DFT results

Calculations on VOCl (Pmmn) with PBE+D3 yield a local spin moment on V of 1.18 μ_B. When it is measured, the ordered moment is 1.48 μB (orthorhombic, for V, 4 K).
With PBE+D3, we obtain for half-Heusler ZrNiSn (F4̄3m) a heat of formation of -0.72 eV/atom.
With vdW-DF3-opt2, we obtain for AlB2-type LuB₂ an a of 3.220 Å and a unit-cell parameter c of 3.683 Å. In the lab, it shows a = 3.246, c = 3.704 Å (hexagonal).
Calculations on low-temperature GeS₂ (Fdd2) with r2SCAN+D4 yield a heat of formation of -0.40 eV/atom. Measurements on GeS2 (phase not stated) find a formation enthalpy of -125.4 kJ/mol (298 K).
Calculations on hexagonal P₄O₁₀ (R3c) with B3LYP yield a heat of formation of -2.03 eV/atom. In experiments on it, the formation enthalpy is -2984 kJ/mol (hexagonal, single crystal, 298.15 K, relative to white phosphorus).
Calculations on half-Heusler HfCoSb with HSE06, corrected for spin-orbit coupling yield a heat of formation of -0.60 eV/atom.
Calculations on InP with HSE06 yield a νTO(Γ) of 300 1/cm. In the lab, it shows a zone-centre TO phonon of 307 cm⁻¹ (zincblende, 298 K).
Calculations on PbVO3Cl (Pnma) (on the r2SCAN+rVV10 structure) with HSE06 with spin-orbit coupling yield a computed energy gap of 3.14 eV. Measurements on it find a band gap of 2.25 eV (powder, diffuse reflectance).
With r2SCAN+D4, we obtain for CsH₂PO₄ (P2₁/m) a bulk elastic modulus of 25 GPa.
With PBE, we obtain for NaAsS₂ (P2₁/c) a cell volume per atom of 24.8 Å³ per atom. When NaAsS2 (P21/c) is measured, the volume is 23.13 Å³/atom (diffraction).
With HSE06, we obtain for BaAl₄Se₇ (Pc) (r2SCAN+rVV10 optimized structure) a computed lowest direct bandgap of 3.33 eV.
Calculations on covellite CuS (P6₃/mmc) with r2SCAN+rVV10 (remark: the same as without the splitting, since it is a metal in r²SCAN+rVV10) yield a NAC-corrected ω_max at Γ of 454 1/cm.